[r2SCAN+rVV10] ErGaF6(100) surface [Fm-3m, No. 225] (remark: about 1.3 eV less on a face of like energy; 4f levels left out): electron affinity at the semilocal level = 4.17 eV, semilocal ionization energy = 11.63 eV
[DFT-r2SCAN] inverse trirutile Cr2WO6(110) surface: electron affinity at the semilocal level = 5.53 eV, semilocal ionization energy = 6.73 eV
[r2SCAN+rVV10] Rb2W(O2)4(010) surface [P21/c, No. 14] (remark: about 0.6 eV less on a face of like energy): electron affinity at the semilocal level = 2.72 eV, semilocal ionization energy = 5.56 eV
[r2SCAN+rVV10] Mg2Sn2AsP3(11-1) surface [C2, No. 5] (remark: about 0.7 eV less on a face of like energy): electron affinity at the semilocal level = 3.97 eV, semilocal ionization energy = 5.54 eV
[r2SCAN+rVV10] cubic SrTiO3 [Pm-3m], (110) surface: electron affinity at the semilocal level = 4.18 eV, semilocal ionization energy = 6.45 eV [experiment: SrTiO3 (cubic perovskite, Pm-3m): ionisation energy 7.5 eV ((001) face, photoelectron spectroscopy); SrTiO3 (perovskite, Pm-3m): electron affinity 4.1 eV]
[r2SCAN+U+rVV10] inverse spinel nickel gallium oxide(001) surface [Imma, No. 74] (remark: about 2.3 eV less on a face of like energy): electron affinity at the semilocal level = 6.24 eV, semilocal ionization energy = 8.28 eV
[r2SCAN+rVV10] CuGaTeS(010) surface [Cc, No. 9]: electron affinity at the semilocal level = 4.03 eV, semilocal ionization energy = 4.99 eV
[r2SCAN+rVV10] CuScSnS3(130) surface [Cmc21, No. 36] (remark: about 0.4 eV less on a face of like energy): electron affinity at the semilocal level = 3.44 eV, semilocal ionization energy = 4.53 eV